Simulation summary

Formula	Space group	System	Theory	Result	observed
Li2CaOTe	P4/mmm	with the lattice vectors of Li2CaOSe	r2SCAN+D4	calculated E_g^dir 2.100 eV	-
AgCu3	Pmmm	-	r2SCAN	volume 13 Å³/atom	-
ZrAgGe2	P4/nmm	-	r2SCAN	formation energy from the elements -0.4 eV per atom	-
TbRu2B2	I4/mmm	-	PBEsol	volume 14 Å³/atom	-
In4Ga3N7	R3m	-	r2SCAN	hole effective mass m_h* harmonically averaged over directions 0.166 m_e	-
TiRuSi	P-62m	-	PBEsol	volume 14 Å³/atom	TiRuSi (Ima2): volume 14.16 Å³/atom (diffraction)
CsO	Cmce	uniaxially strained by +2.25% along [010], zero transverse strain	PBEsol	wavenumber of the lowest-lying optical phonon at the Brillouin zone centre (negative if imaginary) 33.19 cm⁻¹; mean electronic dielectric constant ε_∞ 3.353; direction-averaged n(0) 1.831	-
La6Sb3Se2S	C2/m	+3% uniaxial strain parallel to [010]	r2SCAN+SOC	volume 32 Å³/atom	-